| Formula | Space group | Case | Functional | Remark | Static εr | observed |
|---|---|---|---|---|---|---|
| rhombohedral Ba₂BiTaO₆ | - | at 15 GPa | r2SCAN meta-GGA | - | 40 | - |
| rock-salt MgSe | Fm-3m | -3% uniaxial strain along [111] | r2SCAN meta-GGA | - | 16 | - |
| wurtz-kesterite Ag₂ZnSiS₄ | - | - | r2SCAN meta-GGA | - | 9 | - |
| SrAgSCl | P4/nmm | +1.2% uniaxial strain along [001] | r2SCAN+D3(BJ)-ATM | - | 26 | - |
| ZrMo2O8 | C2/c | -2.4% uniaxial strain along [010], other dimensions held | r2SCAN meta-GGA | - | 13 | - |
| CdBi2HfO6 | R3 | on the lattice of MgBi2HfO6 | DFT (PBEsol) | - | 29 | - |
| BaWSe₄ | I4₁/amd | +1% biaxial strain in the (001) plane | DFT (PBEsol) | doubtful | 11 | - |
| β-CuAlO₂ | - | - | r2SCAN meta-GGA | doubtful | 9 | CuAlO2 (R-3m): static permittivity = 9.3 (single crystal, in the basal plane, infrared reflectance and fringe fit) |
| SrTiO₃ | P2₁/m | - | r2SCAN+D3(BJ)-ATM | - | 10 | SrTiO3 (Pm-3m): static permittivity = 310 (293 K) |
| MgCdPbZnSe₄ | I4̄ | +2% uniaxial strain along [110] | r2SCAN meta-GGA | - | 10 | - |
| Rb₂KTlCl₄ | P2/m | - | r2SCAN meta-GGA | - | 7 | - |
| CdB2GeO6 | R-3 | - | DFT (PBEsol) | - | 10 | - |
| K₂CaI₄ | C2/m | - | r2SCAN meta-GGA | - | 7 | - |
| ordered CaTe₀.₂₅Se₀.₇₅ | R3̄m | - | r2SCAN meta-GGA | - | 11 | - |
| C | Fd3̄m | +1.2% uniaxial strain along [111] | r2SCAN meta-GGA | - | 6 | unstrained C (diamond, Fd-3m): static permittivity = 5.68 (at 1 GHz) |
| Sc₃BiAs₄O₁₆ | P2 | - | DFT (PBEsol) | - | 24 | - |